Calculated properties

We ran PBEsol on hcp Zn (space group P63/mmc, no. 194) (at a pressure of 5 GPa) and found that its volume change is -4.843 %.

When rock-salt LaTe (space group Fm-3m, no. 225) is calculated with PBE, the heat of formation is -1.57 eV/atom. Experimentally, it has a formation enthalpy of -279.2 kJ/mol (298 K, Knudsen effusion mass spectrometry).

When Al2AgTi (space group I-4m2, no. 119) is calculated with PET-OMat-S (machine-learned potential) (remark: without LO-TO splitting), the highest phonon wavenumber at q = 0 (without LO–TO splitting) is 302 cm^-1.

When SrSn2Si2 (space group P-3m1) (on the lattice of SrAl2Si2) is calculated with PBE, the calculated band gap is 0.00 eV.

We ran PBE on niccolite (NiAs) (+1% biaxial strain parallel to (11-20)) and found that its cell volume per atom is 14.7 Å³/atom. Experimentally, unstrained NiAs (P63/mmc) has a volume of 14.07 Å³/atom (diffraction).

We ran PBEsol on In2CdSe4 (space group I-4, no. 82) (with the lattice vectors of CdGa2Se4) and found that its average nearest-neighbor distance is 2.568 Å and its average In-site bond length (4 nearest neighbors) is 2.569 Å.

When Zr2MoN (space group P63/mmc) is calculated with AM05, the DOS near E_F (about ±0.2 eV) is 1.039 states/eV per atom.

We ran PBE0 on HfSiC2 (space group P3m1) (on the lattice of TiSiC2) and found that its calculated smallest valence-to-conduction band gap at the same k-point is 2.508 eV.

When ZnO (space group F-43m) (-1.2% uniaxial strain along [110]) is calculated with MACE-MPA-0 (machine-learned potential), the cell volume per atom is 12.4 Å³/atom. Experiment gives unstrained ZnO (P63mc) a volume of 11.90 Å³/atom (298 K, diffraction).

When AgCuTi (space group P3m1) is calculated with r2SCAN, the cell volume per atom is 15.4 Å³/atom.

When α-Zr (space group P63/mmc) (+2% biaxial strain in the (0001) plane) is calculated with PBEsol, the basal-plane ρλ is 15.08 10⁻¹⁶ Ω m², the out-of-plane (c-axis) ρλ product is 11.10 10⁻¹⁶ Ω m², the strain energy is 8.748 meV/atom and the ⟨σ_∥⟩ (tension positive) is 2.979 GPa.

We ran PET-OMat-S (machine-learned potential) on Be2C (space group Fm-3m) (+3% biaxial strain in the (001) plane) and found that its strain energy is 20.71 meV/atom and its ⟨σ_∥⟩ (tension positive) is 15.06 GPa.

We ran r2SCAN on TiMo3 (space group Pm-3n, no. 223) and found that its DOS near E_F (about ±0.2 eV) is 0.904 states/eV per atom, its Voigt–Reuss–Hill shear modulus is 71.69 GPa, its VRH-averaged elastic modulus E is 194.4 GPa, its elastic tensor component C11 is 420.1 GPa, its elastic tensor component C12 is 127.5 GPa and its elastic tensor component C44 is 42.52 GPa.

When CuRhRuNb (space group P4mm, no. 99) is calculated with r2SCAN+D3(BJ), the DOS near E_F (about ±0.2 eV) is 0.384 states/eV per atom and the mean Fermi speed is 4.515 10⁵ m/s.

We ran LDA on ordered AlP0.5As0.5 (space group R3m, no. 160) and found that its heat of formation is -0.54 eV/atom.

We ran PBEsol on hexagonal-diamond Ge and found that its cell volume per atom is 22.8 Å³/atom. Experiment gives Ge (Fd-3m) a volume of 22.63 Å³/atom (diffraction).

When rock-salt PbTe (space group Fm-3m, no. 225) is calculated with PBEsol, the Poisson's ratio (Hill) is 0.248, the polycrystalline longitudinal sound velocity is 3.126 km s⁻¹, the shear sound speed (polycrystalline) is 1.810 km s⁻¹ and the θ_D from elastic constants is 185.7 K. In experiments on PbTe (Fm-3m), the Poisson's ratio is 0.27 (cubic, 293 K, polycrystal average from single-crystal data), the longitudinal speed of sound is 2910 m/s (rock-salt, ultrasonic), the transverse speed of sound is 1610 m/s (rock-salt, ultrasonic) and the Debye temperature is 130 K (calorimetric).

When orthorhombic OsB2 (-1.2% biaxial strain parallel to (010)) is calculated with PBEsol, the electrical resistivity at 300 K is 26.0 μΩ-cm. Experiment gives unstrained OsB2 (orthorhombic, Pmmn) a resistivity of 36 μΩ cm (ceramic, 300 K, four-probe ac resistivity).

We ran PBEsol on cubic ZnSe (-2.4% biaxial strain parallel to (001)) and found that its polycrystalline longitudinal sound velocity is 4.472 km s⁻¹, its shear sound speed (polycrystalline) is 2.271 km s⁻¹ and its θ_D from elastic constants is 271.0 K. In the lab, unstrained ZnSe (F-43m) shows a longitudinal speed of sound of 4.37 km/s and a transverse speed of sound of 2.46 km/s. In the lab, unstrained ZnSe (cubic, F-43m) shows a Debye temperature of 273 K (300 K).

We ran r2SCAN on fluorite-type Ga2Au (at a pressure of 10 GPa) and found that its electrical resistivity at 300 K is 11.3 μΩ-cm. Experiment gives Ga2Au (Fm-3m) at ambient pressure a resistivity of 13 μΩ cm (295 K, quoted from Jan et al.).

We ran PBEsol on YP (space group Fm-3m, no. 225) and found that its DOS near E_F (about ±0.2 eV) is 0.115 states/eV per atom, its Voigt–Reuss–Hill shear modulus is 61.72 GPa, its VRH-averaged elastic modulus E is 151.2 GPa, its elastic tensor component C11 is 220.6 GPa, its elastic tensor component C12 is 27.10 GPa and its elastic tensor component C44 is 45.32 GPa.

We ran PBEsol on ordered Mg0.5Zn0.5O (space group P-6m2, no. 187) ((0001) plane strained biaxially by -3%, remaining dimensions unchanged) and found that its effective mass of electrons is 0.26 m_e.

When hexagonal MgB2 (at a pressure of 10 GPa) is calculated with LDA, the calculated band gap is 0.00 eV. As measured, MgB2 (P6/mmm) at ambient pressure has a band gap of 0 eV (a metal, no gap).

We ran PET-OMat-S (machine-learned potential) on zinc-blende InP (+2% biaxial strain parallel to (111)) and found that its mean κ_lat (T = 300 K) is 57.08 W/(m K), its lattice thermal conductivity κ_⊥ (normal to c) at 300 K is 56.58 W/(m K), its c-axis lattice thermal conductivity at 300 K is 58.09 W/(m K) and its average lattice thermal conductivity of the isotopically pure crystal at 300 K is 57.48 W/(m K). Experimentally, unstrained InP (F-43m) has a thermal conductivity of 68 W/(m K) (300 K, handbook value). Experimentally, unstrained InP (cubic, F-43m) has a thermal conductivity of 70 W/(m K).

We ran PET-OMat-S (machine-learned potential) on InGa3P4 (space group P-4m2) and found that its heat of formation is -0.36 eV/atom.

When VTa2NbC4 (space group P4/mmm, no. 123) (with the lattice vectors of HfTa2VC4) is calculated with r2SCAN, the average nearest-neighbor distance is 2.221 Å and the average Nb-site bond length (6 nearest neighbors) is 2.222 Å.

We ran PET-OMat-S (machine-learned potential) on alpha-quartz SiO2 (space group P3121, no. 152) (+2% biaxial strain parallel to (0001)) and found that its cell volume per atom is 13.7 Å³/atom. In the lab, unstrained SiO2 (P3221) shows a volume of 12.56 Å³/atom (diffraction).

We ran PET-OMAD-S (machine-learned potential) on RuNbSb (space group F-43m, no. 216) (with the lattice vectors of NbFeSb) and found that its lowest Γ-point phonon frequency excluding acoustic modes (imaginary reported as negative) is 234.6 cm^-1.

We ran PBE on AlTiN2 (space group P-4m2, no. 115) and found that its lowest Γ-point phonon frequency excluding acoustic modes (imaginary reported as negative) is 250.6 cm^-1.

We ran PBEsol on NaHF2 (space group R-3m, no. 166) (at a pressure of 6 GPa) and found that its lowest Γ-point phonon frequency excluding acoustic modes (imaginary reported as negative) is 184.7 cm^-1.

When GaAl2P2As (space group I-4m2) is calculated with PBE, the bulk modulus B is 76 GPa.

We ran r2SCAN on ordered Hf0.25Zr0.75N (space group P-6m2, no. 187) and found that its DOS near E_F (about ±0.2 eV) is 0.268 states/eV per atom, its Voigt–Reuss–Hill shear modulus is 160.5 GPa, its VRH-averaged elastic modulus E is 400.3 GPa, its elastic tensor component C11 is 514.4 GPa, its elastic tensor component C12 is 146.1 GPa and its elastic tensor component C13 is 124.1 GPa.